With HSE, we obtain for Mn6GaGe [P4/mmm] a net magnetic moment μ of 1.0 μB per atom.
With TASK, we obtain for tetragonal Al4Mn3 [#139] a net magnetic moment μ of 1.4 μB per atom.
With r²SCAN, we obtain for tetragonal Pt2Co [#141] (FM ordering) a net magnetic moment μ of 1.0 μB per atom.
Calculations on orthorhombic FePdOTe [#59] (parallel spins) with r²SCAN yield a net magnetic moment μ of 1.0 μB per atom.
Calculations on trigonal CrLiRb2I6 [#164] (biaxial ε∥ = -2.25%, (0001) plane) with MS0 yield a net magnetic moment μ of 0.3 μB per atom.
Calculations on orthorhombic CrRuSb2 [#26] (↑↓↑↓ spin order) with GGA-PBEsol yield a net magnetic moment μ of 0.0 μB per atom.
Calculations on FeRuPt4Ni4 [P4mm] (-0.75% biaxial strain in the (110) plane) with HSE yield a net magnetic moment μ of 0.9 μB per atom.
With HSE, we obtain for Co3Ag3Sn2 [P-4m2] a net magnetic moment μ of 0.6 μB per atom.
With GGA-PBEsol, we obtain for InV4Cu3O12 [Im-3] a net magnetic moment μ of 0.1 μB per atom.
With WC, we obtain for trigonal CrLiSe2 [#164] a net magnetic moment μ of 0.8 μB per atom.
With r²SCAN, we obtain for tetragonal FeNi [#131] (starting symmetry: Pmmm) a net magnetic moment μ of 1.8 μB per atom. As measured, Fe0.5Ni0.5 (alloy, Fm-3m) has a saturation moment per atom of 1.65 μB (magnetisation).
With r²SCAN, we obtain for rhombohedral VCr2CdO6 [#146] (ordered, space group R3, 75% unlike pairs) a net magnetic moment μ of 0.7 μB per atom.
Calculations on tetragonal Ni5Pt4 [#139] ((001) biaxial strain, ε∥ = +1.6%, ε⊥ = 0) with r²SCAN yield a net magnetic moment μ of 0.6 μB per atom.
With MS-B86bl, we obtain for TaRuPd4 [F-43m] a net magnetic moment μ of 0.2 μB per atom.
With GAM, we obtain for CaCuCl6 [R-3] a net magnetic moment μ of 0.2 μB per atom.
With OFR2, we obtain for hexagonal Ni6PdCo [#187] a net magnetic moment μ of 0.7 μB per atom.